Simulation summary

Crystal	Symmetry	System	Theory	Remark	Result	measured
Ge2NiSi2Ta	F222	with the lattice vectors of VNiGe2Si2	DFT (LDA)	-	average DOS within approximately ±0.2 eV of the Fermi level 0.572 states/eV per atom	-
fluorite-type LaH2	Fm-3m	-	DFT (r2SCAN)	without LO-TO splitting	highest Γ-point phonon frequency 962 1/cm	-
Sb2SeTe2	-	2D slab, under an in-plane biaxial strain of +3.6%	r²SCAN+D3(BJ)	doubtful	CBM depth below vacuum 4.54 eV	-
Ti5Ge3	P63/mcm	-	SevenNet-0 (machine-learned potential)	-	volume 16.3 Å³ per atom	volume 16.06 Å³/atom (diffraction)
Ag3Au5	I4/mmm	-	DFT-PBE	doubtful: the k-mesh, or the interpolation on it, may be too coarse	average DOS within approximately ±0.2 eV of the Fermi level 0.287 states/eV per atom	-
Al5Nb	P6322	+1.6% [0001] uniaxial strain	DFT-PBE	-	lattice parameter a 4.982 Å; cell length c 9.195 Å; density ρ 3.829 g/cm3; average nearest-neighbor distance 2.835 Å; minimum first-shell coordination distance d_min of Al 2.835 Å; maximum distance from Al to its first-shell neighbors 2.881 Å	-
O4SiTi	Fmmm	-	rigid-ion Morse (force field)	-	bulk modulus B 98 GPa	-
W3MoSe12	P4	-	DFT (LDA)	-	calculated E_gap 0.21 eV	-
ordered GaP0.5As0.5	P3m1	-	DFT (r2SCAN)	-	lowest zone-centre optic mode frequency (negative when imaginary) 73.31 1/cm	-
Br3Cl3LaY	P-6	under biaxial strain of +2.25% in the (0001) plane, other dimensions fixed	DFT (r2SCAN)	doubtful	harmonic mean of the directional hole effective masses 1.125 mₑ	-
Pb2SeTe3Zn2	Pmmm	-	DFT (r2SCAN)	-	density ρ 7.389 g/cm3; average nearest-neighbor distance 2.986 Å; lattice parameter a 4.266 Å; lattice parameter b 6.185 Å; cell length c 8.577 Å; average distance from the Zn site to its 6 nearest neighbors 3.047 Å	-
Fe2MnNi9	P-3m1	-	RPBE	-	net spin moment 1.24 μB per atom	-
AlLaO4Sr	I4mm	-	MACE-MPA-0 (machine-learned potential)	-	formation enthalpy -3.31 eV atom⁻¹	-
AgCuCoIn	F-43m	at 10 GPa	LDA (VWN)	-	net spin moment 0.09 μB per atom	-
GeSi3Ti3Zr	Pm	-	PET-OMAD-S (machine-learned potential)	-	lowest zone-centre optic mode frequency (negative when imaginary) 140.5 1/cm	-
HgS3Se2Zn4	Cm	+2% isotropic strain within the (0001) plane	WC	-	E_strain 6.113 meV/atom; mean biaxial stress (tension positive) 2.144 GPa	-
Mg4ZnO5	I4/m	-	HSE06@PBE	-	calculated min. direct gap 5.322 eV	-
Mn3NSn	P-4m2	-	hybrid DFT (HSE06)	-	largest atomic spin magnetic moment 3.727 μ_B	Mn3NSn (Pm-3m): ordered moment 2.5 μB (powder, for Mn, 250 K, neutron diffraction)
Se5S	P1	+2% uniaxial strain along [001]	r²SCAN+D3(BJ)	-	electron effective mass m* 0.28 mₑ	-
RhZn	Pm-3m	-	PET-OMat-S (machine-learned potential)	-	formation enthalpy -0.37 eV atom⁻¹	-
O4TiV	I-4m2	+1% isotropic strain within the (110) plane	SevenNet-l3i5 (machine-learned potential)	-	volume 11.7 Å³ per atom	-
NaPb	P4/mmm	-	DFT-PBEsol	doubtful	average band velocity magnitude at EF 10.51 10⁵ m/s	-
ordered W0.5Mo0.5S2	P-6m2	-2% isotropic strain within the (0001) plane	HSE06@PBE	-	calculated E_gap 1.33 eV	unstrained W0.5Mo0.5S2 (alloy, P63/mmc): band gap 1.4 eV (photoluminescence at ambient conditions)
Mo2S3Se	C2/m	+0.8% biaxial strain in the (100) plane	PBE+D3(BJ)	doubtful	electron effective mass m* 0.61 mₑ	-
clinopyroxene GeMgO3	-	3 GPa	DFT-PBE	-	electron effective mass m* 0.35 mₑ	-
Ru2PtNi	P4/mmm	+2.4% uniaxial strain along [100], other dimensions held	DFT-PBEsol	-	average DOS within approximately ±0.2 eV of the Fermi level 1.689 states/eV per atom; average band velocity magnitude at EF 3.003 10⁵ m/s; E_strain 9.920 meV/atom; uniaxial normal stress (compression negative) 10.18 GPa	-
GeHf3O8	Pmm2	-	DFT-PBE	-	density ρ 9.124 g/cm3; average nearest-neighbor distance 1.959 Å; lattice parameter a 3.525 Å; lattice parameter b 7.096 Å; cell length c 5.356 Å; average distance from the Ge site to its 4 nearest neighbors 1.903 Å	-
AsBa2BiZn	Ima2	-	DFT-PBE	-	lattice parameter a 6.930 Å; lattice parameter b 7.164 Å; cell length c 14.05 Å; density ρ 5.943 g/cm3; average nearest-neighbor distance 2.970 Å; minimum first-shell coordination distance d_min of Bi 2.905 Å	-
GaTh	Pm-3m	-	DFT-PBEsol	-	formation enthalpy -0.37 eV atom⁻¹	-
CaGeHNi	P4/nmm	-1% isotropic strain within the (100) plane	DFT-PBEsol	-	volume 14.5 Å³ per atom	unstrained CaGeHNi (P4/nmm): volume 15.56 Å³/atom (diffraction)
GeSb2Se4	I-4m2	-	SevenNet-0 (machine-learned potential)	without LO-TO splitting	highest Γ-point phonon frequency 130 1/cm	-
Li2O2Pb	C2/c	-	revPBE	doubtful: it includes the strain energy of another functional's geometry	formation enthalpy -1.35 eV atom⁻¹	-